| Compound | Space group | System | Method | Remark | Result | experiment |
|---|---|---|---|---|---|---|
| cadmium zinc telluride (Cd5ZnTe6) | #156 | +2.25% biaxial strain in the (11-20) plane | LDA | doubtful | elastic strain energy 7.110 meV per atom | - |
| ordered W0.5Mo0.5Ru3 | #187 | -2.25% uniaxial strain along [1-100] | PBE | - | volume per atom 14.1 A^3/atom | - |
| NbTaCSi | #160 | - | SevenNet-0 (machine-learned potential) | - | elastic modulus C44 85.00 GPa; νH 0.357; longitudinal sound speed in the polycrystalline material 5.622 km/s; transverse acoustic velocity vT in polycrystalline form 2.652 km/s; ΘD (elastic) 366.6 K | - |
| ordered Hg0.5Zn0.5S | #156 | +2% biaxial strain in the (11-20) plane | r2SCAN | - | cell length a 4.014 Å; c-axis length 33.86 Å; calculated density 5.924 g/cc; ⟨dNN⟩ 2.427 Å; minimum distance from Hg to its nearest neighbors 2.535 Å; maximum distance from Hg to its first-shell neighbors 2.568 Å | - |
| ordered Sc0.5Ga0.5N | #156 | - | rSCAN | - | electron effective mass m* 0.22 mₑ | - |
| Co-Pd-Cu compound CoPdCu | #164 | - | MACE-MPA-0 (machine-learned potential) | - | bulk modulus 165 GPa | - |
| β-HgS | - | - | r2SCAN | - | volume per atom 26.3 A^3/atom | volume 25.05 Å³/atom (diffraction) |
| hafnium tin sulfide (HfSn3S8) | - | two-dimensional structure | r2SCAN | - | VBM depth below vacuum 7.08 eV | - |
| MnFeNi2 | Pmmm | - | PBE | - | average DOS within approximately ±0.4 eV of the Fermi level 0.827 states/eV per atom; maximum atom-resolved spin moment 3.271 Bohr magnetons | - |
| bismuth chromium oxide (Bi2CrO5) | #36 | - | r2SCAN | - | magnetic moment per atom 0.25 μB per atom | - |
| Ge2Sb2S5 | #8 | - | PBE | - | calculated energy band gap 0.39 eV | - |
| cadmium tin oxide (CdSn5O6) | #8 | +1.5% uniaxial strain along [100], other dimensions held | PBE+D3(BJ) | - | elastic strain energy 0.919 meV per atom; uniaxial stress σ (positive in tension) 1.225 GPa | - |
| fluorite ZrO2 | - | at 8 GPa | r2SCAN | without LO-TO splitting | highest-frequency Γ mode without LO–TO splitting 599 cm⁻¹ | ZrO2 (monoclinic, P21/c) at ambient pressure: highest zone-centre phonon 753 cm⁻¹ (powder, Raman spectroscopy) |
| IrPdGeSi | Pm | - | r2SCAN | - | average DOS within approximately ±0.2 eV of the Fermi level 0.171 states/eV per atom | - |
| Ni-Cu compound Ni2Cu3 | #139 | +3% uniaxial strain along [110] | PBE | doubtful | average DOS within approximately ±0.2 eV of the Fermi level 0.825 states/eV per atom | - |
| Ag2GeO2 | #15 | - | PBE | doubtful: it includes the strain energy of another functional's geometry | enthalpy of formation -0.51 eV atom⁻¹ | - |